Computed values

According to DFT (PBE), AgPd in Pmmm (3 + 3 superlattice) has a mean atomic volume of 16.5 Å3/atom. At the DFT (PBEsol) level, ordered Zn0.25Cd0.25Hg0.5S in Pm, monoclinic ((2,2) superlattice) shows a mean atomic volume of 23.6 Å3/atom. At the PET-OMat-S (machine-learned potential) level, ordered Nb2Al0.5Ga0.5C in P-6m2, hexagonal ((1,1) superlattice) shows a mean atomic volume of 14.8 Å3/atom. Experiment gives CsAuO (I4/mmm) a volume of 26.54 Å³/atom (diffraction). According to DFT (PBEsol), CsAuO in Cmcm, orthorhombic has a mean atomic volume of 29.7 Å3/atom. At the DFT (r2SCAN) level, La3Lu in Imm2, orthorhombic shows a mean atomic volume of 35.8 Å3/atom. According to rigid-ion Morse (force field), ordered Ba0.5Sr0.5ZrO3 in Pmma, orthorhombic ((2,2) superlattice) has a mean atomic volume of 14.6 Å3/atom. In experiments on AgAlTe2 (I-42d), the volume is 29.31 Å³/atom (diffraction). According to DFT (LDA), chalcopyrite silver aluminum telluride has a mean atomic volume of 29.0 Å3/atom. According to DFT (PBEsol), ThSiTe in I4/mmm, tetragonal has a mean atomic volume of 25.7 Å3/atom.